Calculated properties

crystal; space group; system; experiment; theory; theoretical smallest direct gap [eV]
hexagonal Mo2SSe3; No. 187; -1.5% biaxial strain parallel to (0001); -; HSE06@PBE; 1.707
orthorhombic HfZr3O8; No. 25; +2% biaxial strain parallel to (100); -; HSE06@PBE; 6.215
orthorhombic SnSiO4; No. 20; -; -; HSE06@PBE; 4.731
WMoSe4; P-6m2; -; WMoSe4 (alloy, P63/mmc): smallest direct gap 1.56 eV (optical absorption at room temperature); HSE06@PBE; 1.929
WRe2S3Se3; -; free-standing 2D crystal, in-plane strain: -2%, biaxial; -; DFT (PBEsol); 0.418
trigonal HfTiS4; No. 164; +2% (0001) biaxial strain, out-of-plane dimension fixed; -; rSCAN; 0.597
trigonal CdHgBe2S4; No. 156; uniaxial strain ε = +0.75% along [0001]; -; HSE06@PBE; 1.807
orthorhombic CdSiO3; No. 31; -; CdSiO3 (P21/c): band gap 5.1 eV (powder, 10 K, synchrotron UV-VUV luminescence excitation edge); optB88-vdW; 1.739